{"formula": "Mg2V3O8", "sg": "C2/m", "xc": "HISS", "magnetic moment per atom [μB per atom]": 0.1}
{"formula": "VS2", "sg": "Cmce", "xc": "rev-vdW-DF2", "magnetic moment per atom [μB per atom]": 0.2}
{"formula": "MnFe2ZnN", "sg": "P4/mmm", "xc": "DFT (LDA)", "magnetic moment per atom [μB per atom]": 0.8}
{"formula": "α″-Fe8N", "case": "(1 0 1) face, 16.5 Å slab", "xc": "HISS", "magnetic moment per atom [μB per atom]": 2.6}
{"formula": "GdTlSe2", "sg": "R-3m", "case": "(11-20) face, 8.3 Å slab", "xc": "HSEsol", "magnetic moment per atom [μB per atom]": 1.8}
{"formula": "CoNi3", "sg": "R-3m", "case": "(10-10) surface, 6.4 Å film", "xc": "hybrid DFT (HSE06)", "remark": "doubtful: the cells may be in different spin or electronic states, so their differences needn't come from the stated change", "magnetic moment per atom [μB per atom]": 1.2}
{"formula": "CrAu8Ag2", "sg": "P-1", "case": "(0 0 1) face, 7.6 Å slab", "xc": "DFT (r2SCAN)", "remark": "not the ground state", "magnetic moment per atom [μB per atom]": 0.4}
{"formula": "CrTi2Te4", "sg": "C2/m", "xc": "hybrid DFT (HSE06)", "remark": "doubtful", "magnetic moment per atom [μB per atom]": 0.3}
{"formula": "Ni5Cu4", "sg": "I4/mmm", "xc": "DFT (r2SCAN)", "remark": "doubtful", "magnetic moment per atom [μB per atom]": 0.3}
{"formula": "Fe2Co2Ni", "sg": "I4mm", "case": "(1 0 0) face, 6.1 Å slab", "xc": "DFT-PBEsol", "magnetic moment per atom [μB per atom]": 1.9}
{"formula": "BaMnFeAs2", "sg": "I-4m2", "case": "(100) surface, 3.9 Å film", "xc": "DFT (r2SCAN)", "remark": "doubtful", "magnetic moment per atom [μB per atom]": 1.4}
{"formula": "CoNi", "sg": "P-6m2", "xc": "DFT (r2SCAN)", "magnetic moment per atom [μB per atom]": 1.3, "experiment": "CoNi (alloy, Fm-3m): saturation moment per atom 1.235 μB (magnetic induction)"}
{"formula": "Na2Li2NpO5", "sg": "Cm", "case": "(010) surface, 9.0 Å film", "xc": "DFT (r2SCAN)", "magnetic moment per atom [μB per atom]": 0.1}
{"formula": "RuPt3", "case": "slab model of the (110) surface, parent-cubic {100} orientation, thickness of about 10 Å, with replacement of the outermost platinum by nickel", "xc": "DFT-PBEsol", "magnetic moment per atom [μB per atom]": 0.1}
{"formula": "Ti3Mo", "sg": "Fm-3m", "xc": "r2SCAN+SOC", "remark": "doubtful", "magnetic moment per atom [μB per atom]": 0.6}
{"formula": "Hf3V2S10", "sg": "C2/m", "case": "two-dimensional crystal, 2-layer stack", "xc": "DFT (LDA)", "magnetic moment per atom [μB per atom]": 0.1}
{"formula": "MnFeAl2", "case": "slab model of the (110) surface, approx. thickness 8 Å, V instead of the outermost Al", "xc": "DFT (r2SCAN)", "remark": "doubtful", "magnetic moment per atom [μB per atom]": 0.7}
{"formula": "MnAu3", "sg": "I4/mmm", "case": "(1 0 0) face, 4.0 Å slab", "xc": "BEEF-vdW", "magnetic moment per atom [μB per atom]": 1.1}
{"formula": "PrMnGe", "sg": "P4/nmm", "xc": "DFT-PBEsol", "magnetic moment per atom [μB per atom]": 1.4}
{"formula": "VMoS2TeSe", "sg": "Pm", "xc": "vdW-DF-cx", "magnetic moment per atom [μB per atom]": 0.1}
{"formula": "Mn3Rh2Pt", "sg": "P-3m1", "case": "(10-10) face, 11.1 Å slab", "xc": "vdW-DF2", "magnetic moment per atom [μB per atom]": 2.1}
{"formula": "Ca2MnI6", "sg": "P-31m", "case": "two-dimensional crystal, number of layers: 1", "xc": "r2SCAN+rVV10", "magnetic moment per atom [μB per atom]": 0.6}
{"formula": "Mg6MnGa2", "sg": "P-62m", "case": "(10-10) face, 6.9 Å slab", "xc": "MS1", "remark": "not the ground state", "magnetic moment per atom [μB per atom]": 0.5}
{"formula": "wolframite-type NiMoO4", "sg": "P2/c", "xc": "DFT (LDA)", "remark": "not the ground state", "magnetic moment per atom [μB per atom]": 0.3}